Computed values

According to DFT (r2SCAN), TlAlPAs in Pmm2 has a theoretical direct band gap of 0.506 eV.
According to DFT (r2SCAN), SnSb in P6/mmm (at 1.5 GPa) has a V/N of 27.4 Å3/atom. Experimentally, SnSb (Fm-3m) at ambient pressure has a volume of 28.79 Å³/atom (diffraction).